Simulation summary

Measurements on Mg2Ni (P6222) find a volume of 17.25 Å³/atom (diffraction). At the r2SCAN level, hexagonal Mg₂Ni (no spin) shows a V/N of 16.7 Å3/atom.